First-principles data

Q: What does MACE-MPA-0 (machine-learned potential) give for Sc2HfB6 (P6/mmm)?
A: The V/N is 10.0 Å³/atom.

Task: estimate the SOGGA result for ZnCdN12 (P1).
Answer: V/N 15.1 Å³/atom

Q: What does PBEsol give for Pd2ZrSc3 (P4/mmm, No. 123)?
A: The V/N is 19.1 Å³/atom.

Task: estimate the PET-OMAD-S+D3(BJ) (machine-learned potential) result for NbSe2Br2 (C2/m) (remark: doubtful: it relaxed to a cell whose proportions differ from the given one's by over 8%).
Answer: V/N 22.9 Å³/atom
As measured, NbSe2Br2 (C2/m) has a volume of 25.58 Å³/atom (293 K, diffraction).

Q: What does PBEsol give for V2Mo2C3 (C2/m)?
A: The V/N is 10.4 Å³/atom.

Task: estimate the PET-MAD-S 1.6 (machine-learned potential) result for PdSr2 (Pnma, No. 62).
Answer: V/N 32.1 Å³/atom

Q: What does SOGGA give for Ba4Bi2S (I4/mmm)?
A: The V/N is 42.6 Å³/atom.

Task: estimate the r²SCAN+D3(BJ)-ATM result for CdMg2O3 (Cc, No. 9).
Answer: V/N 13.0 Å³/atom